DFT results

hexagonal diamond Si in P63/mmc, +1.5% biaxial strain in the (10-10) plane | HLE17 | theoretical band gap E_g 1.3 eV; vs measured: unstrained Si (4-layer polytype, P63/mmc): band gap = 1.2 eV (optical transmission)
Bi2Sr2Se7 in Imma | SevenNet-0 (machine-learned potential) | softest optical mode frequency at q = 0 (negative if unstable) -115.1 cm^-1
Sc3Rb3TeSe5 in Cm | r2SCAN+D3(BJ)-ATM | formation enthalpy -1.8 eV per atom
Sc2Se3 in P21/m | optB88-vdW (remark: doubtful: it includes the strain energy of another functional's geometry) | formation enthalpy -1.8 eV per atom
hexagonal WN in P-6m2 | PET-OMAD-S (machine-learned potential) | bulk modulus K 360 GPa; vs measured: bulk modulus = 342 GPa (powder, hydrostatic volume compression)
MgZrN2 in R-3m, at 15 GPa | PBEsol | theoretical minimum vertical band gap 1.887 eV
Zr2CSi in Pmc2_1 | PBEsol | Debye temperature from elastic wave velocities 515.0 K
Ir2Ru4CrTi in Cmmm | WC (remark: doubtful: it includes the strain energy of another functional's geometry) | excess enthalpy over a mechanical mixture of P4/mmm TiCrIr6 and P4/mmm TiCrRu6 -33.46 meV per atom
ordered Ga0.4Al0.6P in Cm | SevenNet-l3i5 (machine-learned potential) | volume per atom 21 Å³/atom
NbHf2LaO8 in I-4 | r2SCAN+rVV10 | formation enthalpy -3.6 eV per atom
GaInSc4N6 in P2/m | PBEsol (remark: doubtful) | relative permittivity ε_r (electronic contribution, averaged over directions) 9.649 | orientation-averaged phonon thermal conductivity at 300 K 5.286 W m⁻¹ K⁻¹ | isotopically pure lattice thermal conductivity κ_pure at 300 K, averaged over x, y and z 5.291 W m⁻¹ K⁻¹ | n_∞ (orientational average) 3.106
Ga2TeSe in P-6m2, +2.4% uniaxial strain along [11-20] | LDA | volume per atom 26 Å³/atom
Ti2Mo2Se5Te3 in P3m1 | r2SCAN+rVV10 | N(E) within ~0.4 eV of E_F 0.310 states/eV per atom
ZnPd3 in Pm-3m, +1.5% biaxial strain parallel to (001) | r2SCAN+rVV10 | N(E) within ~0.2 eV of E_F 0.992 states/eV per atom | average v_F 3.651 10⁵ m/s
HfO2 in P42/nmc, +2.4% biaxial strain in the (100) plane, other dimensions held | HSE06 | theoretical minimum vertical band gap 6.359 eV | strain energy 14.35 meV per atom | mean biaxial stress (tension positive) 8.609 GPa; vs measured: unstrained HfO2 (phase not stated): smallest direct gap = 5.9 eV
LaNiO4 in P-1, +2% uniaxial strain along [001] | r2SCAN | largest local spin magnetic moment μ_spin 0.803 μ_B | strain energy 1.938 meV per atom | applied uniaxial stress (σ > 0 for tension) 2.557 GPa
Cr3Si in Fm-3m, +0.8% strain applied along the [001] axis | r2SCAN-L (remark: doubtful) | N(E) within ~0.2 eV of E_F 0.497 states/eV per atom | average v_F 2.776 10⁵ m/s | electron spin polarization in an energy window around E_F -84.38 % | largest local spin magnetic moment μ_spin 1.642 μ_B | strain energy 0.188 meV per atom | applied uniaxial stress (σ > 0 for tension) 1.894 GPa
NbAs in P4/nmm, lattice fixed to that of HfAs | AM05 | N(E) within ~0.2 eV of E_F 0.777 states/eV per atom | average v_F 4.213 10⁵ m/s
ordered Mg0.25Cd0.5Hg0.25Te in Amm2 | r2SCAN+D3(BJ) | harmonic average of the effective mass of holes over crystal directions 0.216 m₀
K5AuSb2 in R-3m | PBEsol | C33 44.67 GPa | C44 2.40 GPa | Poisson's ratio from the Hill-averaged bulk and shear moduli 0.338
ordered In0.25Ga0.25Al0.5Sb0.75As0.25 in Cm | PET-OMat-S (machine-learned potential) | volume per atom 30 Å³/atom
Ca2OsO6 in P-3 | r2SCAN | ρ 5.790 g/cm^3 | mean nearest-neighbour distance 1.958 Å | unit-cell parameter a 5.351 Å | cell parameter along the c axis 4.237 Å | average Ca-site bond length (12 nearest neighbors) 2.688 Å
Ga2AlPSb2 in I-4m2 | LDA (remark: doubtful) | CBM effective mass 0.18 m₀
V4Mo in P-1 | HSE06 | N(E) within ~0.4 eV of E_F 0.966 states/eV per atom
ordered MgHf0.5Ti0.5O3 in R3, +1.5% strain along the [0001] axis, no transverse cell relaxation | r2SCAN-L | strain energy 1.845 meV per atom | applied uniaxial stress (σ > 0 for tension) 4.308 GPa
Al4Ga4NAs7 in R3m | r2SCAN | formation enthalpy -0.5 eV per atom
In2AgPSe2 in I-4m2, +1% biaxial strain parallel to (001) | WC | strain energy 0.908 meV per atom | mean biaxial stress (tension positive) 0.547 GPa
Ga2CuCo in I-4m2 | PBEsol | volume per atom 12 Å³/atom
Mg3LiSc8 in Cm | r2SCAN+D3(BJ) | volume per atom 23 Å³/atom
Al2HfSi in Cmcm | PET-MAD-S 1.6 (machine-learned potential) | formation enthalpy -0.3 eV per atom
GaAg3P2O8 in C2/m, lattice fixed to that of Na3GaP2O8 | r2SCAN | mean nearest-neighbour distance 1.711 Å | mean radius of the first coordination shell around the silver site 2.430 Å
HfSH2 in R3m | HSE06 | theoretical band gap E_g 1.0 eV